Computed values

Formula & Symmetry & System & Theory & Remark & Result & measured \\
\hline
MnSb$_2$F$_{12}$ & P-1 & - & rev-vdW-DF2 & - & magnetic moment per atom 0.3 μB/atom & - \\
Ta$_2$IrCo$_5$ & Amm2 & -3.6% biaxial strain in the (010) plane, other dimensions held & MACE-MPA-0 (machine-learned potential) & - & energy relative to the unstrained structure 65.50 meV atom⁻¹; mean in-plane stress σ$_∥$ (positive = tensile) -25.30 GPa & - \\
Li8SiO6 & P63cm & +3% shear strain between [11-20] and [1-100] & PBEsol & - & calculated bandgap 4.5 eV & - \\
SbNbC$_2$ & P6$_3$mc & - & PET-MAD-S 1.6 (machine-learned potential) & doubtful: it relaxed to a cell whose proportions differ from the given one's by over 8%; without LO-TO splitting & ω$_{max}$(Γ) 709 cm⁻¹ & - \\
In3ScO6 & R3 & - & PBE & doubtful & directional harmonic mean hole mass ⟨1/m$_h$*⟩⁻¹ 2.117 m0 & - \\
GaS & R-3m & -1% uniaxial strain along [1-100] & PBE+D3(BJ) & - & mean atomic volume 22 Å^3/atom & unstrained GaS (P63/mmc): volume 21.57 Å³/atom (diffraction) \\
YScAl$_2$N$_4$ & R-3m & - & LDA & - & calculated minimum direct band gap 1.421 eV & - \\
MgZnO$_2$ & Cm & - & mBJ & - & calculated bandgap 3.9 eV & Mg0.5Zn0.5O (alloy): band gap 4.5 eV (film) \\
Al$_2$AsSb & P3m1 & -3% biaxial strain in the (0001) plane & PBEsol & without LO-TO splitting & ω$_{max}$(Γ) 382 cm⁻¹ & - \\
ReO3-type ScF$_3$ & - & - & r2SCAN+SOC & - & G$_{Hill}$ 43.55 GPa; isotropic Young's modulus in the Voigt–Reuss–Hill (VRH) scheme 114.0 GPa; elastic stiffness coefficient c$_{11}$ 260.0 GPa; elastic stiffness coefficient c$_{12}$ 18.70 GPa; elastic stiffness coefficient c$_{44}$ 18.39 GPa; ν (Hill average) 0.308 & - \\
SiC & P3m1 & - & PBE & - & total-energy difference E − E_P63mc 0.99 meV atom⁻¹ & - \\
WMoS$_3$Se & Cm & - & r2SCAN+D3(BJ) & doubtful & electron effective mass m* 0.59 m0 & - \\